Computed values

Compound & Symmetry & Case & Theory & Remark & Calculated band gap [eV] & experiment \\
\hline
Pt$_2$GaSi & P2$_1$/m & (001) facet, 6.2 Å thick layer & HSE & - & 0.00 & - \\
Cs$_2$SnCl$_3$Br & I4mm & (100) facet, 8.2 Å thick layer & HSE & - & 2.85 & - \\
LaCuCoP$_2$ & I$\bar{4}$m2 & - & rMS-RPBEl & - & 0.00 & - \\
VFeSb & P6$_3$/mmc & (11$\bar{2}$0) facet, 6.5 Å thick layer & GGA-PBEsol & doubtful & 0.00 & - \\
Cu2ZnGeS2Se2 & Pmn21 & - & r²SCAN & - & 0.64 & Cu2ZnGeS2Se2 (alloy, I-4): band gap 1.69 eV (film, external quantum efficiency edge) \\
Pd & R$\bar{3}$m & - & rVV10 & - & 0.00 & Pd (phase not stated): band gap 0 eV (a metal, no gap) \\
Ga$_2$Se$_2$S$_3$ & Cm & - & LC-ωPBE & - & 7.50 & - \\
MgCd$_2$S$_3$ & Cmc2$_1$ & (010) facet, 10.6 Å thick layer & WC & - & 2.12 & - \\